{"compound": "GeSe", "system": "sheet, +0.75% uniaxial strain along the shortest lattice vector", "method": "HSE06@PBE", "ionization potential [eV]": 4.44}
{"compound": "SnSi4C3Ge2", "space_group": "R3m", "method": "PBE", "density of states within about 0.2 eV of the Fermi level [states/eV per atom]": 0.147}
{"compound": "CrTiCN", "space_group": "Pmmm", "method": "PBE", "remark": "doubtful: it includes the strain energy of another functional's geometry", "formation energy [eV/atom]": -0.71}
{"compound": "Ga2Al2AsSb3", "space_group": "R3m", "system": "-0.75% uniaxial deformation along [0001]", "method": "r2SCAN", "volume [Å³/atom]": 27.4}
{"compound": "SnGe", "space_group": "Cm", "system": "+0.5% biaxial strain in the (001) plane", "method": "PBE", "volume [Å³/atom]": 24.1}
{"compound": "InGaO3", "space_group": "R3c", "system": "-3% biaxial strain in the (11-20) plane", "method": "PW91", "volume [Å³/atom]": 11.2, "experiment": "unstrained InGaO3 (P63/mmc): volume 11.42 Å³/atom (diffraction)"}
{"compound": "BaCaNb2O6", "space_group": "P4/mmm", "system": "+0.75% (110) biaxial strain", "method": "PBEsol", "volume [Å³/atom]": 13.2}
{"compound": "FeB2", "space_group": "Pnma", "system": "(010) biaxial strain, ε_∥ = +2%, ε_⊥ = 0", "method": "PET-OMat-S+D3(BJ) (machine-learned potential)", "energy relative to the unstrained cell [meV/atom]": 12.86, "mean in-plane stress, positive in tension [GPa]": 13.93}
{"compound": "InGaS3", "space_group": "R32", "method": "SevenNet-l3i5 (machine-learned potential)", "volume [Å³/atom]": 20.9}
{"compound": "PbGeO2", "space_group": "Cm", "system": "on the lattice of SnGeO2", "method": "rev-vdW-DF2", "theoretical band gap [eV]": 1.41}
{"compound": "HgSbS2", "space_group": "R-3m", "method": "PBEsol", "density of states within about 0.2 eV of the Fermi level [states/eV per atom]": 0.510, "mean Fermi velocity [10⁵ m/s]": 6.210}
{"compound": "β-La", "method": "r2SCAN", "density of states within about 0.2 eV of the Fermi level [states/eV per atom]": 1.808, "mean Fermi velocity [10⁵ m/s]": 4.152, "shear modulus (Hill average) [GPa]": 10.34, "Young's modulus (Hill average) [GPa]": 26.91, "elastic constant C11 [GPa]": 30.85, "elastic constant C12 [GPa]": 18.36, "experiment": "C11 34.5 GPa (fcc, single crystal, 298 K, metastable fcc phase), C12 20.4 GPa (fcc, single crystal, 298 K, metastable fcc phase); La (P63/mmc): Young's modulus 37.9 GPa; La (dhcp, P63/mmc): shear modulus 14.9 GPa"}
{"compound": "GaAlAs2", "space_group": "Cm", "method": "GFN1-xTB (tight binding)", "volume [Å³/atom]": 22.8}
{"compound": "Ba2HfTe4", "space_group": "I4/mmm", "system": "+0.8% (001) biaxial strain", "method": "PBEsol", "theoretical band gap [eV]": 0.00}
{"compound": "Pt2VPdGe2Si2", "space_group": "Pm", "method": "MACE-MPA-0 (machine-learned potential)", "bulk modulus [GPa]": 150}
{"compound": "PbCd2S3", "space_group": "Imm2", "method": "PBEsol", "volume [Å³/atom]": 27.5}
{"compound": "InGaAlN3", "space_group": "P3m1", "system": "+2.4% uniaxial deformation along [0001]", "method": "PBEsol", "mean transverse strain [%]": -0.547}
{"compound": "rock-salt SrSe", "method": "GLLB-SC", "electron effective mass [m_e]": 0.42}
{"compound": "CoFe", "space_group": "Pm-3m", "method": "SevenNet-l3i5 (machine-learned potential)", "bulk modulus [GPa]": 67, "experiment": "bulk modulus 188 GPa (300 K)"}
{"compound": "β-Si3N4", "system": "+1% (11-20) biaxial strain", "method": "PBEsol", "lattice constant a [Å]": 7.670, "lattice constant c [Å]": 2.940, "density [g/cm³]": 3.137, "mean distance to the nearest neighbour [Å]": 1.741, "shortest distance from Si to its first shell of neighbours [Å]": 1.737, "longest distance from Si to its first shell of neighbours [Å]": 1.754, "experiment": "unstrained Si3N4 (β (hP14), P63/m): a = 7.608, c = 2.911 Å; unstrained Si3N4 (β, P63/m): density 3.196 g/cm³ (x-ray diffraction)"}
{"compound": "RhCu", "space_group": "Cmmm", "system": "under 6 GPa pressure", "method": "WC", "density of states within about 0.2 eV of the Fermi level [states/eV per atom]": 1.223, "mean Fermi velocity [10⁵ m/s]": 3.556}
{"compound": "C40 CrSi2", "method": "HSEsol", "theoretical smallest direct gap [eV]": 1.559, "experiment": "smallest direct gap 0.67 eV (optical absorption)"}
{"compound": "Pd2Zn", "space_group": "Cmcm", "system": "under 8 GPa pressure", "method": "PW91", "density of states within about 0.2 eV of the Fermi level [states/eV per atom]": 0.401}
{"compound": "HgZn3Se2Te2", "space_group": "P3m1", "system": "-1.5% (0001) biaxial strain", "method": "PBE", "strain normal to the (0001) plane [%]": 0.961}